rock-salt zirconium(III) nitride by revPBE -> density of states within about 0.2 eV of the Fermi level 0.327 states/eV per atom, mean Fermi velocity 10.31 10⁵ m/s
Ta3NbC4 in Pm-3m by PBE (remark: doubtful) -> density of states within about 0.2 eV of the Fermi level 0.324 states/eV per atom
hexagonal Ti$_{2}$RuC in P6$_{3}$/mmc by PBEsol -> density of states within about 0.2 eV of the Fermi level 0.690 states/eV per atom, shear modulus (Hill average) 77.21 GPa, Young's modulus (Hill average) 207.5 GPa, elastic constant C11 380.9 GPa, elastic constant C12 134.5 GPa, elastic constant C13 137.9 GPa
tetragonal TaWSi$_{4}$ in P4/mmm by optB88-vdW -> density of states within about 0.2 eV of the Fermi level 0.215 states/eV per atom
trigonal SrZn$_{2}$Sb$_{2}$ in P-3m1 by PBE -> density of states within about 0.2 eV of the Fermi level 0.043 states/eV per atom
face-centered tetragonal indium metal by AM05 -> density of states within about 0.2 eV of the Fermi level 0.446 states/eV per atom, mean Fermi velocity 15.34 10⁵ m/s, Drude plasma energy (mean over directions) 10.79 eV, Drude plasma energy (in the basal plane) 10.96 eV, Drude plasma energy (along c) 10.43 eV, resistivity times mean free path, ρλ (mean over directions) 6.972 10⁻¹⁶ Ω m²; vs experimental value: plasma energy = 10.9 eV (unrestricted Drude plus two-Lorentz fit)
tetragonal sodium plumbite in I4/mmm by PBE -> density of states within about 0.2 eV of the Fermi level 0.335 states/eV per atom
cubic LiNi$_{2}$Si in Fm-3m, at the lattice parameters of LiCu$_{2}$Si by PBEsol -> density of states within about 0.2 eV of the Fermi level 0.643 states/eV per atom, mean Fermi velocity 4.798 10⁵ m/s, largest spin moment on one atom 0.000 μB
fluorite-type AuGa$_{2}$, uniaxial strain ε = +2.4% along [001] by r2SCAN -> density of states within about 0.2 eV of the Fermi level 0.288 states/eV per atom, mean Fermi velocity 11.60 10⁵ m/s, Drude plasma energy (mean over directions) 7.780 eV, Drude plasma energy (in the basal plane) 7.643 eV, Drude plasma energy (along c) 8.047 eV, resistivity times mean free path, ρλ (mean over directions) 10.41 10⁻¹⁶ Ω m²
hexagonal close-packed yttrium by r2SCAN -> density of states within about 0.2 eV of the Fermi level 1.845 states/eV per atom, mean Fermi velocity 2.927 10⁵ m/s, Drude plasma energy (mean over directions) 3.916 eV, Drude plasma energy (in the basal plane) 3.213 eV, Drude plasma energy (along c) 5.036 eV, resistivity times mean free path, ρλ (mean over directions) 10.76 10⁻¹⁶ Ω m²
tetragonal SrCd$_{2}$Si$_{2}$ in I4/mmm, at the lattice parameters of SrCd$_{2}$Ge$_{2}$ by r2SCAN -> density of states within about 0.2 eV of the Fermi level 0.400 states/eV per atom
trigonal AuAg$_{2}$Sb in P-3m1 by PBEsol+SOC -> density of states within about 0.2 eV of the Fermi level 0.331 states/eV per atom, mean Fermi velocity 9.669 10⁵ m/s
tetragonal CuAl$_{5}$ in P4/mmm by vdW-DF-C09 -> density of states within about 0.2 eV of the Fermi level 0.395 states/eV per atom
tetragonal NbSiC$_{2}$ in P-4m2 by LDA -> density of states within about 0.2 eV of the Fermi level 0.633 states/eV per atom, mean Fermi velocity 3.540 10⁵ m/s, Drude plasma energy (mean over directions) 4.615 eV, Drude plasma energy (in the basal plane) 4.980 eV, Drude plasma energy (along c) 3.780 eV, resistivity times mean free path, ρλ (mean over directions) 10.07 10⁻¹⁶ Ω m²
B2 PdIn by PBEsol -> density of states within about 0.2 eV of the Fermi level 0.351 states/eV per atom, mean Fermi velocity 10.36 10⁵ m/s, Drude plasma energy (mean over directions) 7.809 eV, resistivity times mean free path, ρλ (mean over directions) 8.805 10⁻¹⁶ Ω m²
MoP in P-6m2 by r2SCAN -> density of states within about 0.2 eV of the Fermi level 0.372 states/eV per atom, mean Fermi velocity 6.411 10⁵ m/s, Drude plasma energy (mean over directions) 5.498 eV, Drude plasma energy (in the basal plane) 5.179 eV, Drude plasma energy (along c) 6.085 eV, resistivity times mean free path, ρλ (mean over directions) 11.46 10⁻¹⁶ Ω m²